With r2SCAN, we obtain for Ti2NF2Br [Pmmm, orthorhombic] a density of states within about 0.4 eV of the Fermi energy of 0.360 states/eV per atom.
Calculations on the (010) surface of NaLiS2 [C2/m] (11.4 Å film) with PBEsol yield an electron affinity (EA) of 3.69 eV.
Calculations on Hf at the Sb position (site 1 of 2) in GeBi2Sb2Te7 [P3m1, trigonal] (substitution level 1/6) with LDA (remark: doubtful) yield a total spin moment m_s of the cell of 0.001 μ_B and a maximum atom-resolved spin moment of 0.000 μ_B.
With PBE, we obtain for anatase TiO2 [I4_1/amd, tetragonal] a mean atomic volume of 11.7 Å³ per atom. Measurements on it find a volume of 11.35 Å³/atom (298 K, diffraction).
Calculations on a (11-20) slab of Ga3Al2As4Sb [R3m, rhombohedral] (8.2 Å slab) with PBEsol yield an E_surf of 0.63 J m-2.
With HSEsol, we obtain for a (11-20) slab of CdS [P6_3/mmc, hexagonal] (11.5 Å slab) a calculated band gap of 2.26 eV. Experimentally, bulk CdS (wurtzite, P63mc) has a band gap of 2.41 eV (direct).
Calculations on a (0 1 0) slab of WMo2 [Fmmm, orthorhombic] (8.9 Å slab) with PBEsol yield a density of states within about 0.2 eV of the Fermi energy of 0.920 states/eV per atom.
With PBE, we obtain for WVS4 [P-6m2, hexagonal] (remark: doubtful: it includes the strain energy of another functional's geometry) a heat of formation of -0.83 eV/atom.
Calculations on a neutral Ga-site vacancy in In2GaSb3 [P3m1, trigonal] (24 atoms per supercell, pure elements as reference) with PBEsol yield a formation enthalpy of 1.99 eV.
Calculations on a (1 1 0) slab of L10 CoPt [P4/mmm, tetragonal] (5.7 Å slab) with r2SCAN (remark: doubtful: it includes the strain energy of another functional's geometry) yield an E_surf of 2.23 J m-2.
With PBEsol, we obtain for Au at the Ag position in W4Ag [I4/mmm, tetragonal] (substitution level 1/5) a density of states within about 0.4 eV of the Fermi energy of 0.814 states/eV per atom.
With r2SCAN, we obtain for W at the Ta position in TaNbN [P3m1, trigonal] (substitution level 1/9) (remark: doubtful: it includes the strain energy of another functional's geometry) a substitution energy of 1.57 eV.
Calculations on the (10-10) surface of In5AlN6 [P31m] (5.2 Å film) with PW91 yield an electron affinity (EA) of 4.70 eV.
Calculations on the (100) surface of MoFeGa [I4mm] (5.7 Å film) with revPBE (remark: doubtful: it includes the strain energy of another functional's geometry) yield an E_surf of 2.16 J m-2.
With LDA, we obtain for N at the O position (3-fold site) in Rb2Al2As2O7 [Imm2, orthorhombic] (doped with 14.3% nitrogen) (remark: doubtful: differences from other cells or methods may come from unequal k-meshes, smearings or other settings) a maximum atom-resolved spin moment of 0.282 μ_B.
With PBE+D3(BJ), we obtain for neutral antisite Al on the In sublattice (site 1 of 3) in InAlSe2 [Cm, monoclinic] (36-atom simulation cell) an average outward relaxation of the first-neighbor shell around the defect of -0.161 Å and a maximum host-atom displacement Δr_max of 0.257 Å.